DFT results

| formula | symmetry | system | theory | remark | result | experimental value |
|---|---|---|---|---|---|---|
| TiTaN | Cmmm | - | LAK | - | density of states within about 0.4 eV of the Fermi energy 0.512 states/eV per atom | - |
| V4C2AsP | P-3m1, no. 164 | 2:2 superlattice | r²SCAN | - | formation energy -0.73 eV per atom | - |
| AlGaNP | Pm, no. 6 | 1:1 superlattice | DFT-LDA | - | density of states within about 0.4 eV of the Fermi energy 0.076 states/eV per atom | - |
| PtO2 | - | atomically thin sheet, two stacked monolayers, same orientation, oxygen above deeper-lying oxygen | vdW-DF-C09 | - | bilayer E_bind per unit area 0.676 J m⁻² | - |
| WS2 | - | atomically thin sheet | r2SCAN+rVV10 | - | calculated minimum direct band gap 2.055 eV | - |
| PtTe | - | atomically thin sheet, bilayer, 180° twist, Te on top of Te | r²SCAN | - | density of states within about 0.2 eV of the Fermi energy 0.446 states/eV per atom | - |
| hexagonal antiperovskite Ba3NBi | - | - | r²SCAN | - | calculated E_gap 1.02 eV | - |
| Mg3In3SiGe | Pm, no. 6 | 1:1 superlattice | PET-MAD-S 1.6 (machine-learned potential) | - | cell volume per atom 22.7 Å³ per atom | - |
| NaAgTe | P4/nmm, no. 129 | - | MS2 | - | harmonic mean of the directional hole effective masses 0.242 m₀ | - |
| ordered Sc0.5Al0.25In0.25N | I-4m2, no. 119 | 1:1 superlattice | mBJ | - | harmonic mean of the directional hole effective masses 0.729 m₀ | - |
| MnCrNi2As2 | Pmm2 | 1 + 1 superlattice | GGA-PBE | - | density of states within about 0.4 eV of the Fermi energy 0.687 states/eV per atom; degree of spin polarisation around E_F -14.91 %; largest on-site spin moment 2.339 Bohr magnetons | - |
| ordered SnS0.25Se0.75 | Pm, no. 6 | - | HSE | - | calculated E_gap 1.07 eV | SnS0.25Se0.75 (alloy, Pnma): band gap 0.94 eV (300 K) |
| InGaTe2 | - | sheet | r2SCAN+D4 | - | formation energy -0.37 eV per atom | - |
| ZrS2 | - | atomically thin sheet, two monolayers in the same orientation, sulfur above zirconium | DFT-LDA | - | bilayer E_bind per unit area 0.153 J m⁻² | - |
| ordered In0.5Ga0.5S | - | atomically thin sheet, bilayer, 180° twist, S on top of S | HSE | - | calculated minimum direct band gap 2.632 eV | - |
| MoSeTe | - | atomically thin sheet, two stacked monolayers, same orientation, selenium over hollow sites | DFT-LDA | - | calculated E_gap 0.64 eV | - |
| ordered Sn0.5Si0.5O2 | F-43m, no. 216 | - | DFT-LDA | - | K_0 108 GPa | - |
| ordered Mg0.25Cd0.25Zn0.5Te | P3m1, no. 156 | 1:1 superlattice | PET-OMAD-S (machine-learned potential) | - | formation energy -0.48 eV per atom | - |
| rutile SnO2 | - | - | GGA-PBEsol | - | calculated E_gap 0.88 eV | band gap 3.6 eV (n-type) |
| TaNbCN | P-6m2, no. 187 | 2:2 superlattice | MS2 | - | calculated E_gap 0.00 eV | - |
| ordered In0.5Ga0.5Sb | P3m1, no. 156 | 2:2 superlattice | r²SCAN | - | cell volume per atom 32.1 Å³ per atom | - |
| ordered Zr0.5Ti0.5Si | Pmc21, no. 26 | 4:4 superlattice | GGA-PBEsol | doubtful: the average over energy may be far from the value at the Fermi level itself, and can even change the other way | density of states within about 0.4 eV of the Fermi energy 0.379 states/eV per atom | - |
| ordered InSe0.5S0.5 | - | atomically thin sheet | r2SCAN+D3(BJ) | doubtful: it includes the strain energy of another functional's geometry | formation energy -0.64 eV per atom | - |
| TaSe2 | - | atomically thin sheet, bilayer, 180° twist, Se on top of Se | GGA-PBE | - | work function φ 5.41 eV | - |
| HfSTe | - | atomically thin sheet, bilayer, 180° twist, Te on top of Hf | GGA-PBE | doubtful | work function φ 4.92 eV | - |
| marcasite-type RuSb2 | Pnnm | - | PET-OMat-S (machine-learned potential) | - | formation energy -0.22 eV per atom | formation enthalpy -50.39 kJ/mol, or -0.1741 eV/atom (powder, high-temperature direct synthesis calorimetry) |
| BaSrZrSnO6 | P4mm | 1 + 1 superlattice | GGA-PBEsol | - | ρ 6.272 g/cm3; average nearest-neighbor distance ⟨d_NN⟩ 2.214 angstrom; length of lattice vector a 4.138 angstrom; unit cell dimension c 8.208 angstrom; Sn–neighbour distance averaged over the 6 closest atoms 2.057 angstrom; Zr–neighbour distance averaged over the 6 closest atoms 2.071 angstrom | - |
| Cd4AsPCl2 | Pm | 1 + 1 superlattice | GGA-PBE | - | formation energy -0.42 eV per atom | - |
| ordered Ba0.5Sr0.5F2 | P4/nmm, no. 129 | 2:2 superlattice | PET-MAD-S 1.6+D3(BJ) (machine-learned potential) | - | K_0 68 GPa | - |
| rock-salt NaCl | Fm-3m | - | PET-MAD-S 1.6+D3(BJ) (machine-learned potential) | - | formation energy -2.18 eV per atom | formation enthalpy -2.13 eV/atom (298 K, thermochemical table) |
| NbSeTe | - | atomically thin sheet, bilayer, 180° twist, Se on top of Te | DFT-LDA | doubtful | work function φ 5.32 eV | - |
| CuAu-ordered GaP0.5As0.5 | - | - | DFT-LDA | - | harmonic mean of the directional hole effective masses 0.141 m₀ | - |